Calculated properties

formula & symmetry & system & method & remark & result & experiment \\
\hline
Hg$_2$SO$_4$ & #13 & point defect V$_{S}$ (q = 0), calculated in a cell of 28 atoms & HSE06@PBE & doubtful & calculated largest eigenvalue gap in the neighborhood of the Fermi level 2.040 eV & - \\
TiHfO$_4$(001) & #13 & thickness t = 7.6 Å & PBEsol & - & E$_{vac}$ − E$_{VBM}$ 6.05 eV & - \\
Si4Ge3Sn & P3m1 & neutral Ge interstitial, 32-atom cell, from the pure elements & PBEsol & doubtful: it includes the strain energy of another functional's geometry & formation enthalpy 1.63 eV & - \\
La2Co2AlAs & P4mm & neutral As vacancy, 24-atom cell, from the pure elements & MACE-MPA-0 (machine-learned potential) & - & formation enthalpy 3.52 eV & - \\
3C-SiC & #216 & point defect P$_{C}$, 1/16 substitution & TASK & doubtful & net spin magnetic moment per cell 0.104 Bohr magnetons; maximum spin magnetic moment on a single atom 0.003 Bohr magnetons & - \\
PtIr$_7$ & #65 & point defect V$_{Ir}$ (q = 0) (site 3 of 4), calculated in a cell of 32 atoms & r2SCAN & - & mean outward displacement of first-shell atoms from the defect site -0.026 angstrom; maximum atomic displacement in the host lattice 0.055 angstrom & - \\
In$_2$Co$_4$ZrHfSc$_2$ & #38 & - & r2SCAN+rVV10 & - & calculated E$_g$ 0.00 eV & - \\
Ga2TeSe & P63mc & - & HSE06@PBE & - & calculated largest eigenvalue gap in the neighborhood of the Fermi level 1.080 eV; calculated HOMO-LUMO energy gap ΔE$_{HL}$ 1.080 eV & GaTe0.5Se0.5 (alloy, monoclinic, C2/m): band gap 1.8 eV (nanostructure, photoluminescence) \\
Zn$_2$MgO$_3$ & #156 & point defect Ni$_{Zn}$ (site 1 of 2), doped with 25% nickel & PBEsol0 & - & maximum spin magnetic moment on a single atom 1.650 Bohr magnetons & - \\
Ti$_2$SrBaO$_6$ & #99 & point defect V$_{O}$ (q = 0) (site 4 of 4), calculated in a cell of 30 atoms & PBE+U & - & net spin magnetic moment per cell 2 Bohr magnetons; maximum spin magnetic moment on a single atom 0.430 Bohr magnetons & - \\
In$_2$TeSe & #160 & free-standing 2D crystal, layer count 3 & r2SCAN+D3(BJ) & doubtful & E$_{vac}$ − E$_{VBM}$ 5.00 eV & - \\
Ta4Nb2CN5 & Pm & neutral Nb vacancy (6-fold site), 24-atom cell, from the pure elements & PBE & - & formation enthalpy 5.93 eV & - \\
pilsenite (Bi$_4$Te$_3$) & #166 & point defect V$_{Te}$ (q = 0) (3-fold site), 28-atom host supercell, Te-rich regime & PBE+D3(BJ) & - & formation enthalpy 1.85 eV & - \\
MoWGe$_2$Si$_2$ & #1 & - & AM05 & - & density of states within about 0.4 eV of the Fermi energy 0.177 states/eV per atom & - \\
Co & Fm-3m & (110) surface, 5.0 Å film & LDA & - & specific surface energy 3.15 J/m^2 & Co (Fm-3m): mean surface energy 2.282 J/m² (high temperature, near melting point) \\
Y2Sc2InN5 & I4mm & (110) surface, 4.7 Å film & PBE & - & electron affinity (EA) 2.24 eV & - \\
rosiaite-type PbSb$_2$O$_6$(11$\bar{2}$0) & - & thickness t = 10.8 Å & PBE & - & E$_{vac}$ − E$_{VBM}$ 7.21 eV & - \\
MoGeSi(100) & #107 & thickness t = 4.9 Å & PBEsol & - & density of states within about 0.2 eV of the Fermi energy 0.939 states/eV per atom & - \\
Ti$_2$SnS$_6$ & #164 & point defect Bi$_{S}$ (site 1 of 3), doped with 16.7% bismuth & PBE0 & doubtful & net spin magnetic moment per cell 0.120 Bohr magnetons; maximum spin magnetic moment on a single atom 0.110 Bohr magnetons & - \\
SnPb$_4$Se$_5$ & #12 & - & HSEsol & - & calculated largest eigenvalue gap in the neighborhood of the Fermi level 0.357 eV; calculated HOMO-LUMO energy gap ΔE$_{HL}$ 0.357 eV & - \\
Ta$_2$AsP(010) & #44 & thickness t = 5.1 Å & PBE+SOC & - & calculated E$_g$ 0.00 eV & - \\
HgMgSeTe & R3m & (11-20) surface, 11.2 Å film & r2SCAN+D4 & - & calculated minimum direct band gap 1.450 eV & - \\
AlGaSb$_2$(11$\bar{2}$0) & #160 & thickness t = 8.8 Å & PBE & - & E$_{vac}$ − E$_{VBM}$ 4.72 eV & - \\
MoTaS$_3$Se & #156 & point defect V$_{S}$ (q = 0) (site 2 of 3), calculated in a cell of 24 atoms & r2SCAN & - & density of states within about 0.4 eV of the Fermi energy 0.391 states/eV per atom & - \\